Calculated properties

At the DSH level, Ca3SeC3 [Cmmm] (uniaxially strained by +0.5% along [010]) shows a computed smallest direct gap of 1.542 eV.

According to HSE06 hybrid DFT, Cd2STe [Pmn21] (at 1 GPa) has a longest distance from Cd to its first shell of neighbours of 2.817 Å and a change in volume of -1.996 %.

According to HSE06 hybrid DFT, the bismuth gallium oxide BiGaO3 [R3c] has a computed smallest direct gap of 4.466 eV.

At the r2SCAN meta-GGA level, Ag3CuIn2 [Pm] (remark: doubtful) shows a density of states within about 0.4 eV of the Fermi level of 0.243 states/eV per atom.

At the HSE06 hybrid DFT level, KAg2SbSe4 [I-42m] (+1% biaxial strain in the (100) plane) shows a computed smallest direct gap of 1.847 eV, an energy relative to the unstrained cell of 0.373 meV/atom and a mean in-plane stress, positive in tension of 0.222 GPa.

At the r2SCAN meta-GGA level, SbGa3P4 [P3m1] shows a lowest optical phonon at the zone centre (negative if imaginary) of -28.10 cm⁻¹.

At the HISS+SOC level, the cadmium indium aluminum telluride CdInAlTe4 [I-4] (at the lattice parameters of ZnInAlTe4) (remark: without LO-TO splitting) shows a highest zone-center phonon frequency of 334 cm⁻¹.

At the r2SCAN meta-GGA level, the Mg-Ir compound MgIr3 [Imm2] shows a volume of 14.4 Å³ per atom.

According to r2SCAN+rVV10, the platinum thallium fluoride PtTlF6 [C2/m] (remark: without LO-TO splitting) has a highest zone-center phonon frequency of 598 cm⁻¹.

According to r2SCAN meta-GGA, Al5In3 [Amm2] (remark: doubtful: it relaxed to a cell whose proportions differ from the given one's by over 8%) has a formation energy of 0.20 eV per atom.

According to r2SCAN meta-GGA, SnPtGe [F-43m] (on the lattice of SnCoGe) has a computed band gap of 0.00 eV.

At the HISS level, Al5PBi2Sb2 [R3m] shows a computed band gap of 0.79 eV.

According to DFT (PBEsol), MgSb2C2 [P-3m1] (remark: doubtful: it relaxed to a cell whose proportions differ from the given one's by over 8%) has a formation energy of 0.62 eV per atom.

In the lab, InGa4N5 (alloy, P63mc) shows a band gap of 2.58 eV (film, 51 nm, band-edge photoluminescence peak). According to GW (G0W0 from HSE06), the indium gallium nitride InGa4N5 [I-4m2] has a computed band gap of 2.41 eV.

According to HSE06 hybrid DFT, Ag2Ba2AsSb [P-6m2] has a computed smallest direct gap of 0.371 eV, a hole mass (harmonic mean over directions) of 0.092 m_e, a shear modulus (Hill average) of 29.38 GPa, a Young's modulus (Hill average) of 72.16 GPa, an elastic constant C11 of 102.5 GPa and an elastic constant C12 of 32.20 GPa.

According to PBEsol+SOC, NaFeO6Cl [P312] has a net magnetic moment of 0.22 μB per atom.

According to r2SCAN0, the rubidium beryllium arsenide RbBe4As3 [P4/mmm] (at the lattice parameters of KBe4As3) has a computed band gap of 1.97 eV.

At the OFR2 level, the Ti-Mo compound Ti5Mo [Cmmm] shows a volume of 16.6 Å³ per atom.

According to PET-OMat-S (machine-learned potential), TlCdAsSe [R3m] has a formation energy of -0.23 eV per atom.

At the SevenNet-0 (machine-learned potential) level, Cu2Sb-type manganese aluminum germanide (uniaxially strained by -2% along [001]) shows an energy relative to the unstrained cell of 2.252 meV/atom and a uniaxial stress, positive in tension of -2.325 GPa.

According to DFT (PBEsol), aluminum phosphate [P21] (+2.4% isotropic strain within the (001) plane) (remark: without LO-TO splitting) has a highest zone-center phonon frequency of 1243 cm⁻¹.

At the r2SCAN meta-GGA level, AlIn3SbP3 [Pmm2] shows a volume of 26.5 Å³ per atom.

At the r2SCAN meta-GGA level, Al2PAs [Pmc21] (remark: without LO-TO splitting) shows a highest zone-center phonon frequency of 425 cm⁻¹.

According to HSE06 hybrid DFT, calcium metavanadate [C2/m] (-3% isotropic strain within the (001) plane) has a computed band gap of 4.57 eV.